Simulation summary

HSE06+D3(BJ) gives C$_{10}$H$_{8}$N$_{2}$S [P-1] a lowest optical phonon at the zone centre (negative if imaginary) of 54.25 cm⁻¹.

HSE06 predicts that RuCu$_{3}$Al$_{3}$ [R3m] has a volume of 13.7 Å³ per atom.

SOGGA gives C6H3Cl2NO2 [P21/m] (at 2 GPa) a mean electron mass of 2.08 electron masses.

AM05 gives MgRh$_{2}$S$_{4}$ [Fd-3m] a hole mass (harmonic mean over directions) of 1.470 m_e.

HSE06 gives Pd$_{2}$InTe [P-6m2] an elastic constant C13 of 89.16 GPa, an elastic constant C33 of 136.4 GPa, an elastic constant C44 of 55.99 GPa, a Poisson's ratio (Hill average) of 0.368, a longitudinal speed of sound in a polycrystal of 4.003 km/s and a transverse speed of sound in a polycrystal of 1.827 km/s.

HSE06 gives In4Ga2N3As3 [P-4m2] a computed band gap of 0.00 eV.

HSE06 predicts that Cs$_{2}$AlGaC$_{4}$O$_{12}$ [P-1] (-1% uniaxial strain along [100]) has an onset of strong absorption (10 per μm) of 7.157 eV, a reflectance at 589 nm of 5.559 %, a refractive index at 589 nm of 1.617, an extinction coefficient at 589 nm of 0.000, a refractive index at 193 nm of 1.847 and an extinction coefficient at 193 nm of 0.008.

r2SCAN predicts that Tl$_{2}$GeClBr$_{3}$ [Immm] has a reflectance at 589 nm of 20.52 %, a refractive index at 589 nm of 2.635, an extinction coefficient at 193 nm of 1.563 and an onset of strong absorption (10 per μm) of 2.457 eV.

r2SCAN gives Ti2Mo8AlNi [P-1] (at 3 GPa) a longest distance from Al to its first shell of neighbours of 3.172 Å and a change in volume of -1.408 %.

PET-OMat-S (machine-learned potential) predicts that CaPd$_{2}$Sn$_{2}$ [I4/mmm] has a volume of 23.6 Å³ per atom.

GAM gives CsMg$_{3}$ZnPAs$_{2}$ [Pmm2] an energy of formation of -0.15 eV per atom.

rev-vdW-DF2 predicts that Cd2SnCuSe4 [Imm2, no. 44] has a density of states within about 0.2 eV of the Fermi level of 0.337 states/eV per atom.

r2SCAN gives MgFe$_{2}$Pd$_{9}$ [I4/mmm] (I4/mmm order with 56% unlike pairs) a density of states within about 0.4 eV of the Fermi level of 0.700 states/eV per atom, a spin polarisation near the Fermi level of -27.62 %, a largest spin moment on one atom of 3.570 μB and an energy relative to the P4/mmm order of 1.378 meV/atom.

LDA gives CdInPS [R3m] an energy of formation of -0.45 eV per atom.

SCAN+rVV10 gives MgAgAs-type TiPtGe (+2.4% shear strain between [001] and [110]) a computed smallest direct gap of 1.990 eV.

r2SCAN predicts that antiperovskite Ba$_{3}$SnO [Pm-3m] has a volume of 32.6 Å³ per atom. Experiment gives it a volume of 32.34 Å³/atom (diffraction).